DFT results

Fe<sub>2</sub>PtNi (Pmmm), -1.6% biaxial strain in the (010) plane; DFT (PBEsol); density of states within about 0.2 eV of the Fermi level 0.642 states/eV per atom; mean Fermi velocity 3.974 10⁵ m/s; spin polarisation near the Fermi level -33.76 %; largest spin moment on one atom 2.643 μB; mean in-plane stress, positive in tension -5.908 GPa
β′-AgZn (Pm-3m); DFT (PBEsol); density of states within about 0.2 eV of the Fermi level 0.236 states/eV per atom; mean Fermi velocity 15.13 10⁵ m/s; shear modulus (Hill average) 24.89 GPa; Young's modulus (Hill average) 69.62 GPa; elastic constant C11 119.2 GPa; elastic constant C12 112.0 GPa; vs experiment: C11 101.9 GPa (ultrasonic pulse-echo data of Matsuo 1980)
VSn2 (P6422), +1.2% uniaxial strain along [0001]; DFT (PBE); density of states within about 0.2 eV of the Fermi level 0.655 states/eV per atom; spin polarisation near the Fermi level 26.72 %; largest spin moment on one atom 0.701 μB
Au<sub>5</sub>Bi (R32); DFT (LDA); density of states within about 0.2 eV of the Fermi level 0.256 states/eV per atom
BaCuHfO<sub>4</sub> (I4mm); PBE+U; density of states within about 0.2 eV of the Fermi level 0.093 states/eV per atom
delta-WN (P-6m2), at 10 GPa; DFT (r2SCAN); density of states within about 0.2 eV of the Fermi level 0.479 states/eV per atom; mean Fermi velocity 7.511 10⁵ m/s
Ti4InAlO2 (P-6m2); DFT (r2SCAN); density of states within about 0.2 eV of the Fermi level 0.620 states/eV per atom
Pt<sub>3</sub>Zn<sub>3</sub>Sn<sub>2</sub> (Pmm2), -2.4% uniaxial strain along [100], other dimensions held; DFT (PBEsol); density of states within about 0.2 eV of the Fermi level 0.331 states/eV per atom; energy relative to the unstrained cell 6.813 meV/atom; uniaxial stress, positive in tension -5.317 GPa